| Compound | Symmetry | System | experiment | Method | Remark | Result |
|---|---|---|---|---|---|---|
| MgCdTe2 | P-3m1 | - | - | DFT-PBEsol | - | C33 90.41 GPa; C44 10.32 GPa; Poisson's ratio (Hill) 0.377; longitudinal wave speed c_L in a polycrystal 3.409 km/s; v_t (polycrystal) 1.513 km/s; Debye temperature from elastic wave velocities 170.3 K |
| MnFe3Co3Pt | P4mm | -1% biaxial strain in the (001) plane | - | DFT (LDA) | not the ground state; doubtful | atomic volume 11 Å3/atom |
| monoclinic Al4AsGa2P5 | Cm | biaxially strained by +2% in the (001) plane | - | DFT-r2SCAN | - | atomic volume 21 Å3/atom |
| tetragonal CoSi2TaZr | I-4m2 | - | - | SevenNet-l3i5 (machine-learned potential) | - | isotropic shear modulus μ (Hill approximation) 44.36 GPa; VRH Young's modulus 122.0 GPa; C11 192.3 GPa; C12 163.4 GPa; C13 124.2 GPa; C33 252.1 GPa |
| tetragonal Co3Rh2 | I4/mmm | under 6 GPa | - | DFT-PBEsol | - | calculated energy gap 0.0 eV |
| orthorhombic Ga3Hf2Si | Fddd | - | - | DFT-r2SCAN | - | atomic volume 17 Å3/atom |
| rhombohedral LaPSeSr | R3m | - | - | DFT-PBEsol | doubtful | mean high-frequency relative permittivity 9.020; mean long-wavelength refractive index 3.003 |
| Pb2MgZnSe4 | Pmmm | - | - | vdW-DF2 | - | E_form -0.6 eV/atom |
| brannerite-type ZnV2O6 | C2/m | +3% biaxial strain in the (010) plane, other dimensions held | unstrained ZnV2O6 (C2/m): smallest direct gap = 2.6 eV (powder, diffuse reflectance) | GLLB-SC | - | calculated E_g (direct) 3.786 eV |
| rhombohedral Cs3F4In | R3m | - | - | SevenNet-l3i5 (machine-learned potential) | - | lowest optical phonon frequency at Γ (imaginary shown as negative) 40.45 1/cm |
| Nb2In | I4/mmm | - | - | DFT-r2SCAN | - | calculated energy gap 0.0 eV |
| trigonal Fe2GeNi3 | P-3m1 | under 4.5 GPa | - | DFT-PBEsol | - | density of states N(E) averaged over approximately E_F ± 0.4 eV 0.852 states/eV per atom; spin polarization ratio near the Fermi energy -35.41 %; largest on-site spin moment 2.632 Bohr magnetons |
| triclinic C16H10HgN4O2 | P-1 | - | - | LAK | - | calculated E_g (direct) 2.252 eV |
| triclinic C24H15F6O8PS8 | P-1 | - | - | DFT (LDA) | doubtful: the gap is so narrow that the bands may be crossed or inverted | calculated E_g (direct) 0.091 eV |
| orthorhombic Au4MnPd3 | Immm | - | - | MACE-MPA-0 (machine-learned potential) | - | isotropic shear modulus μ (Hill approximation) 40.21 GPa; VRH Young's modulus 110.0 GPa; Poisson's ratio (Hill) 0.368; longitudinal wave speed c_L in a polycrystal 3.650 km/s; v_t (polycrystal) 1.666 km/s; Debye temperature from elastic wave velocities 218.9 K |
| monoclinic GeRu2Si | P21 | - | - | DFT-r2SCAN | - | incompressibility 202 GPa |
| tetragonal FeIn3Ir4 | P4/mmm | biaxially strained by -1.2% in the (001) plane | - | GAM | doubtful: it relaxed to a cell whose proportions differ from the given one's by over 8% | magnetization M 0.6 μB/atom |
| C18H14N2O2Te2 | P21/c | - | - | rVV10 | - | isotropic shear modulus μ (Hill approximation) 5.55 GPa; VRH Young's modulus 14.91 GPa; Poisson's ratio (Hill) 0.344 |
| monoclinic CaCuSbTe3 | P21/m | - | - | DFT-PBEsol | - | electron band mass 0.21 m_e |
| tetragonal AlO6SiTa | P42nm | - | - | DFT-r2SCAN | - | atomic volume 9 Å3/atom |
| cubic Ba2MoO6Sr | Fm-3m | - | - | HSE12s | - | calculated E_g (direct) 3.786 eV |
| MnCoPd2Ni2 | P2/m | - | - | DFT-PBEsol | - | density ρ 10.01 g/cm3; mean distance to the closest neighbouring atom 2.523 angstrom; lattice parameter along the a axis 4.399 angstrom; cell parameter along the b axis 2.651 angstrom; c-axis length 6.327 angstrom; β (conventional cell) 93.14 degrees |
| cubic HfPbSe3 | Pm-3m | - | - | DFT-PBEsol | - | longitudinal wave speed c_L in a polycrystal 3.699 km/s; v_t (polycrystal) 1.802 km/s; Debye temperature from elastic wave velocities 201.1 K |
| orthorhombic BiNi2O8Sb | Immm | in the unit cell of Fe2BiSbO8 | - | mBEEF | - | density of states N(E) averaged over approximately E_F ± 0.4 eV 0.292 states/eV per atom; largest on-site spin moment 0.790 Bohr magnetons |
| trigonal Li14Mn2O9 | P-3 | biaxially strained by +1% in the (0001) plane | - | HISS | - | atomic volume 9 Å3/atom |
| Pb5CdSeTe5 | P3m1 | - | - | GLLB-SC | - | directional harmonic mean hole mass ⟨1/m_h*⟩⁻¹ 0.272 m_e |
| wurtz-kesterite Ag2S4SiZn | - | - | - | DFT-HSE06 | - | minimum distance from Zn to its nearest neighbors 2.341 angstrom; longest center-to-vertex distance in the Zn coordination polyhedron 2.375 angstrom |
| LiC2O2 | C2/m | - | - | DFT-r2SCAN | - | atomic volume 11 Å3/atom |
| rhombohedral BaCa3Cu2Rh6 | R3m | -3.6% strain along [0001], no Poisson relaxation | - | DFT-r2SCAN | - | density of states N(E) averaged over approximately E_F ± 0.4 eV 0.823 states/eV per atom; longitudinal stress in uniaxial tension (+) or compression (−) -6.740 GPa |
| HfZrVS6 | Cm | spins ferromagnetic | - | HSE06+D3(BJ) | - | largest on-site spin moment 1.111 Bohr magnetons |
| VCd3 | Pm-3m | -1.5% uniaxial strain along [110] | - | MACE-MPA-0 (machine-learned potential) | not the ground state | ΔE vs. the undeformed cell 1.009 meV atom⁻¹; longitudinal stress in uniaxial tension (+) or compression (−) -1.125 GPa |
| trigonal CaO3Zn2 | P3m1 | - | - | DFT (LDA) | - | calculated E_g (direct) 1.243 eV |